First-principles data

According to TPSS, NbMoCN (space group R3m, no. 160) (at a pressure of 5 GPa) has a volume per atom of 10.8 Å³/atom.
According to GGA-PBEsol, In<sub>2</sub>AlP<sub>3</sub> (space group C222<sub>1</sub>, no. 20) has a volume per atom of 23.6 Å³/atom.
According to r²SCAN, Cu2HgSiS2Se2 (space group Fmm2) has a volume per atom of 20.8 Å³/atom.
According to HSE, Ti<sub>6</sub>AgTe<sub>2</sub> (space group P-62m, no. 189) has a volume per atom of 18.1 Å³/atom.
According to GGA-PBEsol, Ba2AgAu (space group P3m1) has a volume per atom of 41.1 Å³/atom.
According to PET-OMat-S (machine-learned potential), Hf2MnN (space group Cmcm) has a volume per atom of 14.9 Å³/atom.
According to r²SCAN+D3(BJ), AgAuS<sub>2</sub> (space group C2/m, no. 12) (ε_[100] = -1%, uniaxial) has a volume per atom of 19.9 Å³/atom.
According to r²SCAN, La<sub>2</sub>Sn<sub>2</sub>Te (space group R-3m, no. 166) has a volume per atom of 32.5 Å³/atom.
At the mBEEF level, Ca<sub>6</sub>SnSe<sub>2</sub>S<sub>6</sub> (space group Fm-3m, no. 225) shows a volume per atom of 25.9 Å³/atom.
According to MACE-MPA-0 (machine-learned potential), CuMn<sub>2</sub>As<sub>2</sub>O<sub>8</sub> (space group P-1, no. 2) has a volume per atom of 13.7 Å³/atom.
At the r²SCAN+rVV10 level, TaIrCo<sub>4</sub> (space group F-43m, no. 216) shows a volume per atom of 12.2 Å³/atom.
Experiment gives unstrained MoTe2 (P63/mmc) a volume of 24.96 Å³/atom (diffraction). At the r²SCAN+rVV10 level, 2H-molybdenum ditelluride (ε_[11-20] = +0.5%, uniaxial) shows a volume per atom of 25.9 Å³/atom.
According to DFT-LDA, Sr2Ru4Si2AsP (space group Amm2) has a volume per atom of 17.4 Å³/atom.
At the Tersoff (force field) level, Ge<sub>2</sub>Si (space group P-3m1, no. 164) (-1.5% isotropic strain within the (0001) plane) shows a volume per atom of 21.2 Å³/atom.
When TiNiSi (Pnma) is measured, the volume is 13.19 Å³/atom (diffraction). At the PET-OMat-S (machine-learned potential) level, TiNiSi (space group P63mc) shows a volume per atom of 13.5 Å³/atom.
At the rigid-ion Morse (force field) level, Sr<sub>2</sub>ZrTiO<sub>6</sub> (space group C2/m, no. 12) shows a volume per atom of 13.1 Å³/atom.
At the mBEEF level, Mg<sub>3</sub>Au<sub>4</sub>Al (space group P4/mmm, no. 123) shows a volume per atom of 16.6 Å³/atom.
According to PBEsol+SOC, CdPbSe<sub>2</sub> (space group P4/mmm, no. 123) has a volume per atom of 25.3 Å³/atom.
According to DFT-LDA, calcium nitride fluoride (Ca<sub>2</sub>NF) (space group R-3m, no. 166) has a volume per atom of 14.3 Å³/atom.
At the MS1 level, stannite Cu2ZnSiTe4 (space group I-42m) (at 1.5 GPa) shows a volume per atom of 25.6 Å³/atom.
At the OFR2 level, MgCd2HgSe4 (space group I-42m) (-2.4% biaxial strain in the (001) plane) shows a volume per atom of 27.3 Å³/atom.
According to MS0, AgPN<sub>2</sub> (space group I-42d, no. 122) (at a pressure of 16 GPa) has a volume per atom of 10.2 Å³/atom.
At the PET-OMat-S (machine-learned potential) level, antiperovskite Co<sub>3</sub>PdN shows a volume per atom of 11.0 Å³/atom.
At the HSE06+D3(BJ) level, BaBi<sub>2</sub>O<sub>4</sub> (space group C2/m, no. 12) (-1.2% isotropic strain within the (100) plane) shows a volume per atom of 17.9 Å³/atom.
According to PET-OMat-S (machine-learned potential), Nb2Cr3Mo (space group R-3m) has a volume per atom of 14.9 Å³/atom.
At the GGA-PBEsol level, Ir2Pt (space group Immm) shows a volume per atom of 14.4 Å³/atom.
In the lab, unstrained ZnPbF6 (R-3) shows a volume of 13.86 Å³/atom (diffraction). At the GGA-PBEsol level, ZnPbF<sub>6</sub> (space group R-3, no. 148) (ε_[1-100] = +3%, uniaxial) shows a volume per atom of 14.7 Å³/atom.
According to AM05, niobium diphosphide (NbP<sub>2</sub>) (space group C2/m, no. 12) has a volume per atom of 15.5 Å³/atom.
According to GGA-PBEsol, famatinite-type In<sub>0.75</sub>Ga<sub>0.25</sub>As has a volume per atom of 26.7 Å³/atom.
According to r²SCAN, Ba<sub>2</sub>Se<sub>2</sub>S (space group Cmc2<sub>1</sub>, no. 36) has a volume per atom of 32.1 Å³/atom.
In experiments on ScVO4 (I41/amd), the volume is 11.79 Å³/atom (296 K, diffraction). According to PET-OMat-S (machine-learned potential), scandium vanadate (ScVO<sub>4</sub>) (space group P2/c, no. 13) has a volume per atom of 10.9 Å³/atom.
At the r²SCAN level, CaScCu<sub>2</sub>Ge<sub>2</sub> (space group P-3m1, no. 164) shows a volume per atom of 18.2 Å³/atom.